Computed values

In₃Al₂NAs₄ (space group R3m) was studied in DFT (PBEsol) (remark: doubtful), where its arithmetic mean of the Voigt and Reuss shear moduli equals 31.01 GPa, its isotropic Young's modulus in the Voigt–Reuss–Hill (VRH) scheme equals 80.89 GPa, its elastic stiffness coefficient c11 equals 115.6 GPa, its elastic stiffness coefficient c12 equals 45.11 GPa, its elastic stiffness coefficient c13 equals 40.44 GPa and its elastic stiffness coefficient c33 equals 137.9 GPa.

Within DFT-LDA, a nanosheet of GeO (space group P4/nmm) (3 layers) is found to have an electron affinity of 4.08 eV.

Within PET-OMAD-S (machine-learned potential), the wurtzite InP (101̄0) surface (7.1 Å film) is found to have a specific surface energy of 0.60 J/m². Experiment gives InP (F-43m) a surface energy of 0.86 J/m² ((110) face, fracture surface energy).

A nanosheet of Sb₄Se₃Te₃ (space group Pmn2₁) (1 layer) was studied in HSE06@PBE, where its electron affinity equals 3.91 eV.

Within SevenNet-0 (machine-learned potential), LiAgCO₃ (space group P2₁) is found to have an elastic Debye temperature θ_D of 268.1 K.

the K₂Te (111) surface (space group Fm3̄m) (4.8 Å film) was studied in rSCAN, where its ionization energy equals 3.58 eV.

Within HSEsol, a sheet of CrNbSeS3 is found to have a magnetic moment per atom of 0.48 Bohr magnetons per atom.

graphite (C) (space group P63/mmc) was studied in DFT-LDA, where its mean atomic volume equals 8.6 Å³/atom. Experimentally, it has a volume of 8.82 Å³/atom (diffraction).

rock salt TaC was studied in MACE-MPA-0 (machine-learned potential), where its E_f equals -0.64 eV/atom. Experiment gives it a formation enthalpy of -144.1 kJ/mol (compiled thermochemical value).

Within DFT (PBEsol), a neutral Na vacancy in Na2Au (space group I4/mcm) (24-atom cell, Na-rich) is found to have a defect formation enthalpy ΔH_f of 0.75 eV.

ScVGe4 (space group F222) was studied in SevenNet-0 (machine-learned potential), where its minimum optical phonon frequency ω_min at the Γ point (imaginary modes negative) equals 67.64 cm⁻¹.

Within DFT (PBEsol), a neutral Ge-site vacancy (site 2 of 2) in a sheet of GeAsSe (24-atom cell) is found to have an ionization energy of 5.17 eV.

Bi2S3 (space group R-3m) was studied in PET-OMAD-S+D3(BJ) (machine-learned potential), where its mean atomic volume equals 24.1 Å³/atom. Experiment gives Bi2S3 (Pnma) a volume of 25.36 Å³/atom (diffraction).

The neutral Sn self-interstitial in romarchite (SnO) (32-atom cell, O-rich) was studied in SevenNet-l3i5 (machine-learned potential) (remark: doubtful: it includes the strain energy of another functional's geometry), where its defect formation enthalpy ΔH_f equals 5.97 eV.

Within DFT (PBEsol), the RuCu (101̄0) surface (space group R3̄m) (3.8 Å film) is found to have a D(E) averaged from about 0.2 eV below to about 0.2 eV above E_F of 1.520 states/eV per atom.

Within DFT (PBEsol), GaAl₃As₃Sb (space group Cm) (remark: doubtful: it includes the strain energy of another functional's geometry) is found to have an E_f of -0.32 eV/atom.

Within r2SCAN meta-GGA, Hf₃TaC₄ (space group P4/mmm) is found to have a D(E) averaged from about 0.4 eV below to about 0.4 eV above E_F of 0.189 states/eV per atom.

Within DFT (PBEsol), the neutral Cs self-interstitial in vacancy-ordered double perovskite Cs₂MoCl₆ (36-atom cell) is found to have a total spin magnetic moment of the cell of 9 μB and a maximum site-projected spin moment of 1.896 μB.

Within HSE06@PBE, MgP₂Mo₂O₁₀ (space group P1) is found to have a computed widest band gap in the vicinity of the Fermi level of 2.125 eV, a computed energy gap between occupied and unoccupied states of 0.914 eV and a maximum site-projected spin moment of 1.709 μB.

A neutral H interstitial in LaTaO4 (space group Cmc21) (24-atom cell) was studied in DFT (PBEsol), where its largest displacement of a host atom equals 0.649 Å.

Within DFT (PBE), the CuZnS₂ (112̄0) surface (space group P3m1) (9.4 Å film) is found to have an average nearest-neighbor distance ⟨d_NN⟩ of 2.250 Å, a distance between the top and bottom atomic planes of the slab of 8.004 Å and a minimum interatomic distance of 2.162 Å.

Within DFT (PBEsol), the alpha-Ga₂O₃ (0001) surface (9.0 Å film) is found to have an electron affinity of 4.01 eV. When Ga2O3 (C2/m) is measured, the electron affinity is 4 eV (approximate).

A (001) slab of anhydrite (CaSO₄) (space group Cmcm) (3.5 Å film) was studied in DFT (PBEsol), where its electron affinity equals 1.93 eV.

Within r2SCAN meta-GGA, a (111) film of Zr (about 10 Å thick, with Ti for the outermost Zr) is found to have a magnetic moment per atom of 0.64 Bohr magnetons per atom.